La2MnNbO6 [No. 14]
functional: r2SCAN
net moment: 0.40 μB per atom

Ca8AlV3O16 [P-1]
functional: r²SCAN+U
remark: the magnetic order is undecided
net moment: 0.07 μB per atom

Y3TcO7 [C2221]
functional: r2SCAN
net moment: 0.00 μB per atom

CaCdIn(OH)S3 [No. 166]
functional: HSEsol
net moment: 0.00 μB per atom

Ag2CrO4 [No. 70]
functional: r2SCAN
net moment: 0.00 μB per atom

Ba3Si4 [Cmcm]
functional: r2SCAN
net moment: 0.00 μB per atom

Ag2MgCdI6 [No. 146]
functional: HSE06
net moment: 0.00 μB per atom

Co24OsPt23 [No. 8]
functional: r2SCAN
net moment: 1.19 μB per atom

BaPt2O4 [No. 2]
functional: r2SCAN
net moment: 0.01 μB per atom

RbBeP [No. 129]
functional: r²SCAN+rVV10
net moment: 0.00 μB per atom

LiCuZnSiS4 [No. 82]
functional: r2SCAN
net moment: 0.00 μB per atom

Mg5Bi2Se2 [No. 122]
functional: r²SCAN+rVV10
net moment: 0.00 μB per atom

Sn2SF2 [I4/mmm]
functional: r²SCAN+rVV10
net moment: 0.00 μB per atom

Sc5GeTa18S36 [No. 150]
functional: r²SCAN+rVV10
net moment: 0.00 μB per atom

AgMo2O7 [No. 2]
functional: r²SCAN+U
net moment: 0.00 μB per atom

MgMoN2 [P63/mmc]
functional: r²SCANh
net moment: 0.00 μB per atom

ScSbSe3 [No. 70]
functional: r²SCAN+rVV10
net moment: 0.00 μB per atom

Mn2CoGe [No. 44]
functional: r2SCAN
net moment: 0.00 μB per atom
measured: Mn2CoGe (F-43m): saturation moment per atom 0.7475 μB (polycrystal, 5 K, SQUID)

Chevrel-phase Mo3Te4
functional: r2SCAN
net moment: 0.00 μB per atom

LaBiOSe2 [P4/nmm]
functional: vdW-DF-cx
net moment: 0.00 μB per atom

Sc4Zr3Ta4C8 [No. 12]
functional: r2SCAN
net moment: 0.00 μB per atom

LiBaAl3N4 [P42/m]
functional: HSEsol
net moment: 0.00 μB per atom

RhOsSbTeS2 [No. 4]
functional: r²SCAN+rVV10
net moment: 0.00 μB per atom

Hf2GeSeS4 [No. 166]
functional: r2SCAN
net moment: 0.00 μB per atom

Nd2O3 [No. 167]
functional: r2SCAN
remark: 4f moments left out
net moment: 0.00 μB per atom

LiMgMnIn13GaAs16 [No. 1]
functional: r²SCAN+rVV10
remark: the magnetic order is undecided
net moment: 0.12 μB per atom

Cu3Ti4TaO12 [No. 193]
functional: r2SCAN
net moment: 0.00 μB per atom

Cr2SnO6 [P42/mnm]
functional: r2SCAN
net moment: 0.44 μB per atom

TlAg16Al7B8Se32 [P-4]
functional: HSEsol
net moment: 0.00 μB per atom

Nb2Mo3Te10 [C2/m]
functional: r²SCAN+D4
net moment: 0.00 μB per atom

Ti4SnGe6TcF32 [No. 8]
functional: r²SCAN+rVV10
remark: the magnetic order is undecided
net moment: 0.11 μB per atom

NaTi17Ta3C14O10 [No. 164]
functional: r2SCAN
net moment: 0.00 μB per atom